formula & space group & functional & result & experimental value \\
\hline
ordered W$_{0.75}$Mo$_{0.25}$Se$_{0.75}$S$_{0.75}$Te$_{0.5}$ & No. 6 & r²SCAN+D3(BJ) & density 8.206 g/cm³; mean distance to the nearest neighbour 2.489 Å; lattice constant a 5.717 Å; lattice constant b 3.308 Å; lattice constant c 13.22 Å; β of the conventional cell 90.84 ° & - \\
ordered NbPSe$_{0.25}$S$_{0.75}$ & No. 5 & GGA-PBEsol & density 5.771 g/cm³; mean distance to the nearest neighbour 2.458 Å; lattice constant a 5.823 Å; lattice constant b 12.00 Å; lattice constant c 5.820 Å; β of the conventional cell 108.4 ° & - \\
CdHfO$_{3}$ (cadmium hafnate) & No. 161 & GGA-PBEsol & density 8.925 g/cm³; lattice constant a 5.522 Å; mean distance from Hf to its 6 nearest neighbours 2.082 Å & - \\
Cu$_{6}$Br$_{2}$FI$_{3}$ & No. 157 & GGA-PBEsol & density 5.783 g/cm³; mean distance to the nearest neighbour 2.336 Å; lattice constant a 6.950 Å; lattice constant c 6.458 Å; mean distance from Br to its 4 nearest neighbours 2.465 Å; mean distance from F to its 4 nearest neighbours 2.198 Å & - \\
ordered In$_{0.5}$Al$_{0.25}$Ga$_{0.25}$N & No. 156 & GGA-PBEsol & density 6.026 g/cm³; mean distance to the nearest neighbour 1.975 Å; lattice constant a 3.332 Å; lattice constant c 10.96 Å; mean distance from Ga to its 4 nearest neighbours 1.991 Å; mean distance from Al to its 4 nearest neighbours 1.965 Å & - \\
CsAgO & I4/mmm & GGA-PBEsol & density 5.410 g/cm³; mean distance to the nearest neighbour 2.338 Å; lattice constant a 10.14 Å; lattice constant c 6.134 Å; mean distance from Ag to its 2 nearest neighbours 2.035 Å & a = 10.243, c = 6.168 Å; CsAgO (KAgO type, I-4): density = 5.1 g/cm³ (directly measured density) \\
Cs2PtCl3Br3 & R3m & GGA-PBE & density 4.199 g/cm³; mean distance to the nearest neighbour 2.736 Å; lattice constant a 7.678 Å; lattice constant c 18.75 Å; mean distance from Cs to its 12 nearest neighbours 3.846 Å & - \\
LuAlO$_{3}$ (LuAP) & No. 74 & GGA-PBEsol & density 8.359 g/cm³; mean distance to the nearest neighbour 1.946 Å; lattice constant a 5.166 Å; lattice constant b 7.414 Å; lattice constant c 5.185 Å; mean distance from Lu to its 12 nearest neighbours 2.620 Å & LuAlO3 (perovskite, Pnma): density = 8.34 g/cm³ (single crystal) \\
Ge3Sn2SiN8 & R-3m & GGA-PBE & density 6.401 g/cm³; mean distance to the nearest neighbour 1.986 Å; lattice constant a 6.032 Å; lattice constant c 14.71 Å; mean distance from Si to its 4 nearest neighbours 1.951 Å; mean distance from Sn to its 4 nearest neighbours 2.070 Å & - \\
ordered Al$_{0.75}$Ga$_{0.25}$P$_{0.75}$As$_{0.25}$ & No. 8 & GGA-PBEsol & density 3.156 g/cm³; mean distance to the nearest neighbour 2.374 Å; lattice constant a 12.93 Å; lattice constant b 3.899 Å; lattice constant c 6.752 Å; β of the conventional cell 100.0 ° & - \\
Li$_{2}$Ag$_{4}$ZnGa intermetallic & No. 123 & GGA-PBEsol & density 7.997 g/cm³; mean distance to the nearest neighbour 2.691 Å; mean distance from Ga to its 8 nearest neighbours 2.702 Å; mean distance from Zn to its 8 nearest neighbours 2.687 Å & - \\
Sn$_{3}$SiGe$_{2}$O$_{12}$ & No. 3 & r²SCAN & density 4.149 g/cm³; mean distance to the nearest neighbour 1.760 Å; lattice constant a 5.110 Å; lattice constant b 5.730 Å; lattice constant c 9.878 Å; β of the conventional cell 93.23 ° & - \\
In$_{2}$Ga$_{4}$PSbAs$_{4}$ & No. 6 & GGA-PBE & density 5.084 g/cm³; mean distance to the nearest neighbour 2.503 Å; lattice constant a 7.286 Å; lattice constant b 4.200 Å; lattice constant c 10.26 Å; β of the conventional cell 90.23 ° & - \\
In10SbP3As6 & P1 & GGA-PBEsol & density 5.383 g/cm³; mean distance to the nearest neighbour 2.597 Å; lattice constant a 6.087 Å; lattice constant b 9.581 Å; lattice constant c 9.585 Å; mean distance from P to its 4 nearest neighbours 2.565 Å & - \\
ordered Cd$_{2.5}$Zn$_{0.5}$PBi & No. 65 & GGA-PBEsol & density 6.804 g/cm³; mean distance to the nearest neighbour 2.586 Å; lattice constant a 8.684 Å; lattice constant b 8.950 Å; lattice constant c 6.954 Å; mean distance from Bi to its 6 nearest neighbours 2.976 Å & - \\
ordered K$_{0.5}$Rb$_{1.5}$HgO$_{2}$ & No. 38 & GGA-PBE & density 5.042 g/cm³; mean distance to the nearest neighbour 2.297 Å; lattice constant a 5.923 Å; lattice constant b 5.930 Å; lattice constant c 14.27 Å & - \\